DFT results

Ni₆Pd₅Mn₃As₇ in P6̄ was studied in GGA-PBE, where its unit-cell parameter a equals 9.708 Å and its unit cell dimension c equals 3.619 Å. A sheet of TiSnSe4 (+1% biaxial strain in its plane) was studied in LDA+SOC, where its WF equals 6.0 eV. Y2InN3 in I4/mmm was studied in PET-OMat-S (machine-learned potential), where its C44 equals 101.7 GPa. SnCuO₂ in P4mm (at 2 gigapascals) was studied in PBE+D3(BJ) (remark: doubtful), where its unit cell dimension c equals 3.834 Å. Within GGA-PBEsol, PbHfBa₂O₆ in P4/mmm (-0.75% (001) biaxial strain) is found to have a volume per atom of 15 Å3/atom. Within PET-OMat-S (machine-learned potential), WSnCo₂O₇ in Cm (remark: without LO-TO splitting) is found to have an ω_max(Γ) of 932 cm⁻¹. Within r²SCAN, Mg4ZnCdO6 in Pm is found to have a unit-cell parameter a of 5.289 Å, a b lattice parameter of 3.042 Å, a unit cell dimension c of 7.486 Å, a mass density of 5.114 g/cm³, an average nearest-neighbor distance of 2.113 Å and an angle between the a and c axes of the conventional cell of 90.20 deg. MnCsI₃ in P6₃/mmc (+3% (0001) biaxial strain) was studied in LDA, where its magnetic moment per atom equals 0.0 μ_B/atom. SnCdO₃ in C2/m (under uniaxial strain of +2.4% in the [010] direction) was studied in GGA-PBE, where its harmonic average of the effective mass of holes over crystal directions equals 2.415 m_0, its elastic strain energy equals 4.064 meV per atom and its applied uniaxial stress (σ > 0 for tension) equals 3.758 GPa. face-centered cubic Ru was studied in GGA-PBE, where its volume per atom equals 14 Å3/atom. When Ru (P63/mmc) is measured, the volume is 13.57 Å³/atom (diffraction). Within GGA-PBEsol, MnTl₂GeTe₄ in I4̄2m is found to have a volume per atom of 29 Å3/atom. In the lab, it shows a volume of 30.70 Å³/atom (175 K, diffraction). Within GGA-PBE, beta-Si₃N₄ in P6₃/m (+1.5% (0001) biaxial strain) is found to have an elastic strain energy of 7.955 meV per atom and a mean in-plane stress (negative in compression) of 7.820 GPa. B2CS in R3m (-2.4% biaxial strain in the (11-20) plane) was studied in GGA-PBEsol, where its strain along the (112̄0) plane normal equals 0.745 %. Within vdW-DF, AuAg₃Mg₄ in Im3̄m (-2.25% (001) biaxial strain) is found to have a mean density of states in a window of roughly ±0.2 eV centred on E_F of 0.277 states/eV per atom. Within PET-OMat-S (machine-learned potential), HfZr2TiO8 in I-4 (+1% uniaxial strain along [001]) is found to have an elastic strain energy of 0.860 meV per atom and an applied uniaxial stress (σ > 0 for tension) of 2.360 GPa. Within HSE, MgSnN2 in R3m is found to have a calculated band gap of 0.7 eV. When MgSnN2 (alloy, Fm-3m) is measured, the band gap is 2.3 eV. Within GGA-PBEsol, HfTi₄CN₄ in R3m (-2.25% (0001) biaxial strain) is found to have a mean density of states in a window of roughly ±0.2 eV centred on E_F of 0.342 states/eV per atom, an elastic strain energy of 17.54 meV per atom and a mean in-plane stress (negative in compression) of -12.99 GPa. In2GaAs3 in I-4m2 was studied in PET-OMat-S (machine-learned potential), where its K_0 equals 52 GPa. ZnMg₂O₃ in P3̄m1 was studied in PBE+D3, where its calculated E_g (direct) equals 3.291 eV. Within GGA-PBEsol, HfZrSi2O8 in I-4m2 (at 15 GPa) is found to have a volumetric strain of -5.663 %. W₃Ti₂CN₄ in P3m1 (-0.5% (0001) biaxial strain) was studied in GGA-PBEsol, where its mean density of states in a window of roughly ±0.2 eV centred on E_F equals 0.388 states/eV per atom, its elastic strain energy equals 1.364 meV per atom and its mean in-plane stress (negative in compression) equals -4.134 GPa. Within rev-vdW-DF2, a sheet of WV2MoO10 (-0.5% biaxial strain in its plane) is found to have an ionization potential (IP) of 5.8 eV. Within CHGNet 0.3.0 (machine-learned potential), Ca2FeNbO6 in P4/mmm is found to have a minimum optical phonon frequency ω_min at the Γ point (imaginary modes negative) of -159.6 cm⁻¹. Within GGA-PBEsol, AgTh₂ in I4/mcm is found to have a C33 of 112.5 GPa, a C44 of 35.09 GPa, a ν (Hill average) of 0.347, a polycrystalline longitudinal elastic wave velocity v_l of 3.180 km s⁻¹, a shear sound speed (polycrystalline) of 1.540 km s⁻¹ and a Debye temperature Θ_D from the average sound velocity of 172.3 K. Within MACE-MPA-0 (machine-learned potential), MnFeTi2O6 in R3 (remark: not the ground state) is found to have a minimum optical phonon frequency ω_min at the Γ point (imaginary modes negative) of 121.5 cm⁻¹. GaCo₄Ge₃ in R3 was studied in GGA-PBEsol, where its mean density of states in a window of roughly ±0.2 eV centred on E_F equals 0.721 states/eV per atom, its spin polarization ratio near the Fermi energy equals -51.56 % and its max. atomic spin moment m_s equals 0.267 Bohr magnetons. Within GGA-PBEsol, Ni₃CoGeSi₃ in Pm (+2% (001) biaxial strain) is found to have an elastic strain energy of 8.697 meV per atom and a mean in-plane stress (negative in compression) of 5.649 GPa. RuVO4 in Cmmm was studied in LDA, where its volume per atom equals 10 Å3/atom. Within r²SCAN, Ni₃CoSi₈ in Pmmm (at 15 gigapascals) (remark: doubtful) is found to have a mean density of states in a window of roughly ±0.4 eV centred on E_F of 0.115 states/eV per atom. Within HSE, Os₂Si₃ in P4̄c2 is found to have a calculated E_g (direct) of 1.423 eV. Measurements on Os2Si3 (Ru2Si3 type, orthorhombic, Pbcn) find a band gap of 2.3 eV (300 K, direct). Within MACE-MPA-0 (machine-learned potential), Ag₂CaGeO₄ in I4̄2m (under uniaxial strain of +1.6% in the [100] direction) is found to have a volume per atom of 16 Å3/atom. V₂La₂O₉ in C2/m (at 10 gigapascals) was studied in GGA-PBEsol, where its unit-cell parameter a equals 14.50 Å, its b lattice parameter equals 3.667 Å, its unit cell dimension c equals 6.132 Å, its mass density equals 5.489 g/cm³, its average nearest-neighbor distance equals 1.892 Å and its minimum first-shell coordination distance d_min of La equals 2.246 Å.